Calculated properties

r²SCAN predicts that the (001) facet of AuGa in #62 (6.3 Å slab) has a surface energy of 0.9 J/m2.
GGA-PBE predicts that the (10-10) surface of ZrN in P63/mmc (8.3 Å film) has a surface energy of 1.5 J/m2.
PET-OMAD-S+D3(BJ) (machine-learned potential) gives ordered Sc₀.₅Ga₀.₅N in #31 a ΔH_f of -1.2 eV per atom.
In experiments on bulk BaS (rock salt, Fm-3m), the band gap is 3.8 eV. HSE gives the (110) surface of rock-salt BaS in Fm-3m (11.4 Å film) a calculated E_g of 2.5 eV.
DFT-LDA predicts that CrTiCN in #123 (remark: not the ground state) has a ΔH_f of -0.8 eV per atom.
DFT-LDA predicts that GeSc2Se2Te2 in Imm2 has a cell length a of 5.537 angstrom, a lattice parameter b of 5.631 angstrom, a length of lattice vector c of 11.02 angstrom, a crystal density of 5.564 g/cc, a ⟨d_NN⟩ of 2.669 angstrom and a shortest interatomic distance of 2.582 angstrom.
GGA-PBEsol predicts that an O dopant on a N site (O_N) (next to 3 Hf and 3 Nb) in HfTaNb₂N₄ in #156 (sublattice concentration 1/16) has a substitution energy E_sub of -0.9 eV.
Experimentally, Y2Si2O7 (C2/m) has a volume of 12.92 Å³/atom (280 K, diffraction). GGA-PBE predicts that β-Y2Si2O7 in C2/m has a volume per atom of 13 Å³ per atom.
DFT-LDA predicts that a freestanding sheet of ordered In₀.₅Ga₀.₅S in #186 (3 layers thick) (remark: doubtful) has an ionization potential (IP) of 6.4 eV.
GGA-PBEsol predicts that a Cd dopant on an In site (Cd_In) in wurtzite InN (12.5% Cd doping) has a cell length a of 3.544 angstrom, a length of lattice vector c of 5.739 angstrom, a mean dopant-site bond length (CN = 4) of 2.220 angstrom and a ΔV/V (per-atom volumes) of 0.536 %.
Experimentally, SiO2 (amorphous) has a mean surface energy of 0.259 J/m² (296 K, surface enthalpy, dried precipitated silica gel, heat of solution calorimetry). PET-MAD-S 1.6 (machine-learned potential) gives the (100) facet of α-cristobalite SiO₂ (7.5 Å slab) a surface energy of 0.6 J/m2.
PW91 predicts that Ca₃Ag in #221 (remark: doubtful: the cell and its end members may not have kept one structure) has an alloy formation energy referenced to the Fm3̄m phases of calcium and silver of -63.48 meV atom⁻¹.